DFT results

We ran mTASK on an atomically thin sheet of CoFCl [P2_1/m, no. 11] (layer count 1) and found that its electron affinity (EA) is 3.65 eV. We ran DFT-r2SCAN on Rh2AgCu3 [P4/mmm, no. 123] and found that its average DOS within approximately ±0.4 eV of the Fermi level is 0.809 states/eV per atom, its spin polarization around the Fermi energy is -37.38 % and its largest local spin magnetic moment μ_spin is 0.785 μ_B. When a (101)-oriented surface of scheelite gadolinium orthoniobate (thickness t = 4.7 Å) is calculated with HISS (remark: doubtful: the cells may differ in a second way, such as a distortion that only some of them made, so their differences needn't come from the stated change), the calculated VBM–CBM gap is 5.60 eV. When bulk GdNbO4 (monoclinic fergusonite, C2/c) is measured, the band gap is 4.93 eV (powder, UV-vis diffuse reflectance). We ran DFT-PBEsol on a (10-11)-oriented surface of Fe3Ga2 [R-3m, no. 166] (thickness t = 6.7 Å) and found that its specific surface energy is 1.99 J m-2. When a neutral vacancy on the Nb sublattice (V_Nb) (site 2 of 3) in Ti4Nb3 [P2_1/m, no. 11] (28-atom host supercell, Nb-rich regime) is calculated with DFT-PBEsol, the energy of formation is 1.98 eV. When an atomically thin sheet of Na2UI6 [R-3, no. 148] (2 monolayers) is calculated with rVV10, the largest local spin magnetic moment μ_spin is 2.055 μ_B. We ran BEEF-vdW on a neutral Cu-on-Pd antisite (Cu_Pd) (site 1 of 3) in Pd3CuO6 [R3, no. 146] (40-site supercell, all Δμ = 0 relative to the elemental phases) (remark: doubtful: it includes the strain energy of another functional's geometry) and found that its energy of formation is -0.70 eV. We ran DFT-HSE06 on a neutral vacancy on the Ga sublattice (V_Ga) (site 1 of 3) in In2Ga3Al2Sb7 [Imm2, no. 44] (28-site supercell, all Δμ = 0 relative to the elemental phases) (remark: doubtful: it includes the strain energy of another functional's geometry) and found that its energy of formation is 2.92 eV. When orthorhombic lanthanum lutetium oxide is calculated with DD-RSH-CAM, the calculated largest energy gap near the Fermi level is 7.697 eV and the calculated energy of the lowest unoccupied state relative to the highest occupied state is 7.697 eV. As measured, it has an optical gap of 5.6 eV (perovskite). When HfTi2VO8 [Immm, no. 71] is calculated with DFT-PBEsol, the lowest ω_opt(Γ) (< 0 if imaginary) is 75.85 cm⁻¹. When an atomically thin sheet of Pt3SeS5 [Cm, no. 8] (2 monolayers) is calculated with rev-vdW-DF2 (remark: doubtful), the ionization potential (IP) is 5.49 eV. We ran DFT-r2SCAN on the (100) surface of KLiCrO4 [I-4] (11.0 Å film) and found that its specific surface energy is 0.18 J m-2. When Bi substituting for Pd in PdSnF6 [P-31c] (1 in 6) is calculated with optB88-vdW (remark: doubtful: it includes the strain energy of another functional's geometry), the ΔE_sub is -3.95 eV. We ran RS-DDH on Cl at the Br position (Cl_Br) in ZrSe2Br2 [C2/m, no. 12] (1 in every 12 substituted) and found that its calculated largest energy gap near the Fermi level is 2.372 eV and its calculated energy of the lowest unoccupied state relative to the highest occupied state is 2.372 eV. We ran RS-DDH on Sb at the P position (Sb_P) (site 1 of 3) in AlB4P3As2 [R3m, no. 160] (1 in every 12 substituted) and found that its calculated largest energy gap near the Fermi level is 1.077 eV and its calculated energy of the lowest unoccupied state relative to the highest occupied state is 1.077 eV. We ran r²SCAN+rVV10 on Co substituting for Li in ferroelectric LiTaO3 [R3c] (1 in 8) and found that its calculated largest energy gap near the Fermi level is 1.820 eV and its calculated energy of the lowest unoccupied state relative to the highest occupied state is 1.117 eV. As measured, undoped LiTaO3 (R3c) has a band gap of 4.7 eV.